r2SCAN+U+rVV10 gives LiMnTiI6 (P312) a volume per atom of 32 Å3/atom.
DFT (PBE) predicts that LaPt2 (#65) has a volume per atom of 23 Å3/atom. Measurements on LaPt2 (Fd-3m) find a volume of 19.43 Å³/atom (diffraction).
r2SCAN+rVV10 predicts that lithium metaborate (#36) has a volume per atom of 9 Å3/atom. When LiBO2 (P21/c) is measured, the volume is 9.26 Å³/atom (diffraction).
r2SCAN+D4 predicts that V2Pt3 (#65) has a ΔEf of -0.6 eV per atom.
HSEsol gives TlGaS2 (I-4m2) a volume per atom of 22 Å3/atom.
DFT (r2SCAN) predicts that Cs2RbRhF6 (#225) has a density ρ of 4.77 g/cm3, a signed distance to the hull of all other phases (positive above) of -28 meV/atom and a cohesive energy of the solid of 3.92 eV per atom.
DFT (PBE) gives EuAu2 (#74) a volume per atom of 24 Å3/atom.
hybrid DFT (HSE06) gives Bi3AlO6 (#146) a calculated Eg of 3.2 eV.
a study of an altermagnet's splitting in HSE06 (with r2SCAN+U's k-mesh correction) gives ferrous oxide (#3) (remark: from a coarse k-mesh) a mean altermagnetic spin-splitting energy calculated with the HSE06 hybrid functional of 0.073 eV.
r2SCAN+U predicts that Fr3NiCl5 (#12) has a volume per atom of 36 Å3/atom.
DFT (PBE) gives Sc3TaCo4 (#229) a calculated Eg of 0.0 eV.
DFT (r2SCAN) predicts that jadeite (NaAlSi2O6) (C2/c) has a density ρ of 3.34 g/cm3, a signed distance to the hull of all other phases (positive above) of -6 meV/atom and a cohesive energy of the solid of 6.11 eV per atom. In the lab, NaAlSi2O6 (C2/c) shows a density of 3.34 g/cm³ (jadeite, specific gravity).
DFT (PBE) gives ZrGa (I41/amd) a ΔEf of -0.6 eV per atom.
r2SCAN+rVV10 predicts that Pr3OsI3 (#11) has a ΔEf of -1.1 eV per atom.
DFT (PBE) predicts that NaMnCrF6 (R-3) has a ΔEf of -2.6 eV per atom.
hybrid DFT (HSE06) predicts that LiScTi2O6 (#26) has a calculated min. direct gap of 4.95 eV.